Calculated properties

compound, symmetry, case, theory, volume [Å³ per atom], experiment
In4AuCu, I422, -, PBEsol, 20, -
Mo2CrMn3, R-3m, -, r2SCAN+rVV10, 12, -
Ba2CdIn, Fm-3m, -, LDA, 35, -
hR24-tungsten triboride, -, -, vdW-DF3-opt2, 9, -
NaAgGa2Te4, I-4, "(001) biaxial strain, ε = -2.25%", r2SCAN, 32, -
MgZn3Hg2S5Se, Cm, -, HSE06, 23, -
LaAuGa3, I4mm, -, AM05, 20, -
CaMg3Se4, Cm, -, HSE06, 29, -
Ta2Li, P21/m, 20 GPa, LDA, 14, -
ScTiPtGa, P4mm, -, HSE12, 17, -
Mn3InC, Pm-3m, -, HSE06, 15, -
Pd3Cu, Pmmm, -, rMS-RPBEl, 14, -
BaSnN2, I-42d, -, HSE06, 18, -
InGa2AsSb2, P3m1, -4.5% biaxial strain in the (10-10) plane, MACE-MPA-0 (machine-learned potential), 28, -
Na3In2GaO6, C2/m, -, SevenNet-l3i5 (machine-learned potential), 13, -
AuAgSn4, P4/mmm, -, PBEsol, 25, -
V2Fe3Al, P4/mmm, -, PET-OMat-S (machine-learned potential), 12, -
Rb2HfF4Cl2, C2/m, -, HSE06, 24, -
CaAl2O4, P21/m, -, r2SCAN, 10, CaAl2O4 (P21/c): volume 12.73 Å³/atom (diffraction)
Sr2YScAg4Zn2, C222, -, r2SCAN, 24, -
KLiZnTe2, I-4m2, -, WC, 28, -
Hf2NbIn, Cmmm, -, r2SCAN, 21, -
PtAg, P-6m2, -, TPSS, 16, -
ReB2, P63/mmc, -, HISS, 9, -
HgGeF6, R-3, -, SCAN+rVV10, 13, -
In2Al2AsSb3, R3m, -, HSE06, 30, -
Cd3ZnSe4, P-43m, -, vdW-DF2, 31, -
PtAgCu, I4mm, -, SOGGA11, 15, -
TaC2, P6/mmm, -, MS1, 9, -
ZnSnTe2, R-3m, -, PBEsol, 27, -
Zr2VAl3, R-3m, +2.4% uniaxial strain along [0001], HSE06, 18, -
MgSc3O, Pm-3m, -, r2SCAN-L, 18, -